rhombohedral NiTi3S6 [R-3], biaxially strained by +0.8% in the (0001) plane
functional: r²SCAN
cell volume per atom: 17.1 A^3/atom
observed: unstrained NiTi3S6 (R-3): volume 16.95 Å³/atom (diffraction)

SnC [R3m]
functional: GGA-PBEsol
cell volume per atom: 15.9 A^3/atom

monoclinic GaAlFe4La4 [C2]
functional: PET-OMat-S (machine-learned potential)
cell volume per atom: 21.1 A^3/atom

tetragonal NbYSe4 [I4_1/a], at a pressure of 6 GPa
functional: SevenNet-l3i5 (machine-learned potential)
remark: doubtful: it relaxed to a cell whose proportions differ from the given one's by over 8%
cell volume per atom: 23.2 A^3/atom

trigonal Zn3Pb3Se5Te [P3m1]
functional: GGA-PBEsol
cell volume per atom: 30.1 A^3/atom

Fe3Ir4Si [I4/mmm]
functional: GGA-PBEsol
remark: not the ground state
cell volume per atom: 12.8 A^3/atom

orthorhombic Co4NbTi2Ge4 [Immm]
functional: GGA-PBEsol
cell volume per atom: 13.3 A^3/atom

rhombohedral PbSnO3 (lead metastannate) [R-3], [1-100] axis strained uniaxially by +4.5%
functional: r²SCAN
cell volume per atom: 17.0 A^3/atom
observed: unstrained PbSnO3 (Fd-3m): volume 15.39 Å³/atom (diffraction)

monoclinic InBrF [C2/m]
functional: vdW-DF
cell volume per atom: 27.9 A^3/atom

orthorhombic Ni7Co2Mn3 [Pmmm], [100] axis strained uniaxially by -0.75%
functional: GGA-PBEsol
cell volume per atom: 10.6 A^3/atom

chalcopyrite CuBSe2 [I-42d], -3% biaxial strain in the (001) plane
functional: PET-MAD-S 1.6+D3(BJ) (machine-learned potential)
cell volume per atom: 16.2 A^3/atom

orthorhombic FeY2C [Immm], alternating spin-up and spin-down (001) planes
functional: GGA-PBEsol
cell volume per atom: 20.1 A^3/atom

tetragonal Ni2Co2Fe3Mn3 [P4mm]
functional: GGA-PBEsol
remark: doubtful
cell volume per atom: 10.4 A^3/atom

orthorhombic MoV2Ge6 [C222]
functional: GGA-PBEsol
cell volume per atom: 14.4 A^3/atom

rhombohedral Mg4HgSe2Te3 [R3m], [11-20] axis strained uniaxially by +0.8%
functional: GGA-PBEsol
cell volume per atom: 30.8 A^3/atom

triclinic C6H8N3O5Re [P-1]
functional: r2SCAN+rVV10
cell volume per atom: 9.8 A^3/atom
observed: volume 10.56 Å³/atom (292 K, diffraction)

tetragonal ordered Co3Al0.5Ga0.5 [P4/mmm], biaxially strained by +1.5% in the (110) plane
functional: GGA-PBEsol
cell volume per atom: 11.1 A^3/atom

tetragonal CuZrF6 (copper(II) hexafluorozirconate) [I4/m]
functional: GGA-PBEsol
cell volume per atom: 15.8 A^3/atom

orthorhombic MoTiAs2 [Pmc2_1], [001] axis strained uniaxially by +2%
functional: PET-OMat-S (machine-learned potential)
cell volume per atom: 17.0 A^3/atom

Li2O [Pnma], at 16 GPa
functional: GGA-PBEsol
cell volume per atom: 6.6 A^3/atom
observed: Li2O (Fm-3m) at ambient pressure: volume 8.22 Å³/atom (diffraction)

monoclinic MoTiSe4 [Cm]
functional: HSE06+D3(BJ)
cell volume per atom: 19.2 A^3/atom

tetragonal RuZr2Ge2 [P4/mbm], [110] axis strained uniaxially by -0.5%
functional: r²SCAN
cell volume per atom: 17.4 A^3/atom

NbRu2Al [Fm-3m]
functional: r²SCAN
cell volume per atom: 14.6 A^3/atom
observed: volume 14.43 Å³/atom (diffraction)

orthorhombic CdZn4La6Si [Cmmm]
functional: HSE
cell volume per atom: 27.3 A^3/atom

ZrSnO4 [Pmm2]
functional: HSE
cell volume per atom: 12.4 A^3/atom

trigonal Sn5Ge10C [P3m1]
functional: r²SCAN
cell volume per atom: 25.2 A^3/atom

CmO2 [Fm-3m], -0.5% biaxial strain in the (111) plane
functional: r²SCAN
cell volume per atom: 13.1 A^3/atom

orthorhombic Sb2O2Se [Immm], at a pressure of 1 GPa
functional: PET-OMAD-S (machine-learned potential)
cell volume per atom: 20.1 A^3/atom

tetragonal Ni2MoCrTi4 [P4/mmm]
functional: r²SCAN
cell volume per atom: 14.1 A^3/atom

rhombohedral ordered Zr0.8Ti0.2N [R-3m]
functional: PET-OMat-S (machine-learned potential)
cell volume per atom: 11.6 A^3/atom

monoclinic ScYN2 [C2]
functional: GGA-PBEsol
cell volume per atom: 12.7 A^3/atom

Cs2TlAlCl6 [Fm-3m], -1.5% biaxial strain in the (111) plane
functional: HSE
cell volume per atom: 31.6 A^3/atom